DFT results

crystal & space group & system & theory & remark & result & observed \\
\hline
Cr$_{4}$NiGaS$_{8}$ & F-43m & - & r²SCAN & doubtful: the run may have ended in a false, metastable or unconverged electronic or spin state & lowest optical phonon at the zone centre (negative if imaginary) -404.2 cm⁻¹ & - \\
YLu$_{3}$O$_{8}$ & Cm & - & MACE-MPA-0 (machine-learned potential) & - & lowest optical phonon at the zone centre (negative if imaginary) 88.77 cm⁻¹ & - \\
TaCo$_{2}$ & Cmmm & - & GGA-PBEsol & - & lowest optical phonon at the zone centre (negative if imaginary) 100.3 cm⁻¹ & - \\
InSiS3 & P-31m & +1% biaxial strain in the (0001) plane, other dimensions held & PET-MAD-S 1.6+D3(BJ) (machine-learned potential) & - & lowest optical phonon at the zone centre (negative if imaginary) 58.65 cm⁻¹ & - \\
ZrTiN$_{2}$O & C2/m & - & SevenNet-0 (machine-learned potential) & - & lowest optical phonon at the zone centre (negative if imaginary) 102.2 cm⁻¹ & - \\
Ta$_{5}$Ru & C2/m & uniaxial strain ε = +3% along [010] & PET-OMat-S (machine-learned potential) & - & lowest optical phonon at the zone centre (negative if imaginary) 110.4 cm⁻¹ & - \\
hcp lutetium & - & +3% (11-20) biaxial strain & r²SCAN & - & lowest optical phonon at the zone centre (negative if imaginary) 62.88 cm⁻¹; electron-phonon coupling constant λ 0.739; electrons' mean free path at 300 K 2.029 nm & unstrained Lu (P63/mmc): electron–phonon coupling constant 0.31 \\
CoBi & P63/mmc & on the lattice of CoSb & LDA & - & lowest optical phonon at the zone centre (negative if imaginary) 137.3 cm⁻¹ & - \\
BaRh$_{2}$GeAs & I4mm & -1.5% (001) biaxial strain & GGA-PBEsol & - & lowest optical phonon at the zone centre (negative if imaginary) 85.07 cm⁻¹ & - \\
Nb$_{3}$CrMo$_{4}$ & P4/mmm & at the lattice parameters of Nb$_{3}$TiMo$_{4}$ & r²SCAN & - & lowest optical phonon at the zone centre (negative if imaginary) 56.96 cm⁻¹ & - \\
InGaS2 & I4/mcm & - & PET-OMAD-S (machine-learned potential) & - & lowest optical phonon at the zone centre (negative if imaginary) -60.04 cm⁻¹ & - \\
NiCuAl2 & I-4m2 & - & GGA-PBEsol & - & lowest optical phonon at the zone centre (negative if imaginary) 169.7 cm⁻¹ & - \\
Ti$_{4}$AuC$_{2}$S & P-6m2 & - & MACE-MPA-0 (machine-learned potential) & - & lowest optical phonon at the zone centre (negative if imaginary) 63.36 cm⁻¹ & - \\
La4N2S3 & C2/c & +3% uniaxial strain along [010], other dimensions held & GGA-PBEsol & - & lowest optical phonon at the zone centre (negative if imaginary) 68.47 cm⁻¹; mean electronic relative permittivity 7.161; long-wavelength refractive index (mean over directions) 2.676 & - \\
ordered Ba$_{0.5}$Sr$_{0.5}$O$_{2}$ & Cmmm & - & MACE-MPA-0 (machine-learned potential) & - & lowest optical phonon at the zone centre (negative if imaginary) -35.14 cm⁻¹ & - \\
Co$_{2}$Ga$_{3}$ & P-3m1 & - & HSE06 & - & lowest optical phonon at the zone centre (negative if imaginary) 144.3 cm⁻¹ & - \\
Mo$_{2}$Pd$_{5}$Ir & Amm2 & - & SevenNet-0 (machine-learned potential) & - & lowest optical phonon at the zone centre (negative if imaginary) 63.69 cm⁻¹ & - \\
Mn$_{2}$FeAl$_{3}$ & P4/mmm & under +2.25% shear between [001] and [110] & GGA-PBEsol & - & lowest optical phonon at the zone centre (negative if imaginary) 165.7 cm⁻¹ & - \\
Hf$_{3}$RuCN$_{3}$ & Pm-3m & - & r²SCAN & - & lowest optical phonon at the zone centre (negative if imaginary) -102.9 cm⁻¹ & - \\
VWRhPt & Pmmm & - & r²SCAN & - & lowest optical phonon at the zone centre (negative if imaginary) 106.8 cm⁻¹; electron-phonon coupling constant λ 0.351; electrons' mean free path at 300 K 10.31 nm & - \\
MnPtO3 & R-3 & - & CHGNet 0.3.0 (machine-learned potential) & - & lowest optical phonon at the zone centre (negative if imaginary) 120.0 cm⁻¹ & - \\
GaAl2B2N5 & Imm2 & at 4 GPa & GGA-PBEsol & - & lowest optical phonon at the zone centre (negative if imaginary) 180.2 cm⁻¹; mean lattice thermal conductivity at 300 K 63.85 W/(m K); mean lattice thermal conductivity at 300 K with a single isotope of each element 66.78 W/(m K) & - \\
Sb$_{2}$AlP$_{2}$As & P-3m1 & - & PET-OMat-S (machine-learned potential) & - & lowest optical phonon at the zone centre (negative if imaginary) -100.3 cm⁻¹ & - \\
n = 3 Ruddlesden–Popper Sr$_{4}$Ti$_{3}$O$_{10}$ & - & - & r2SCAN+D3(BJ) & - & lowest optical phonon at the zone centre (negative if imaginary) 67.46 cm⁻¹; mean electronic relative permittivity 5.093; long-wavelength refractive index (mean over directions) 2.257; birefringence (extraordinary less ordinary index) -0.037 & electronic permittivity 4.7 (powder, infrared reflectivity fit) \\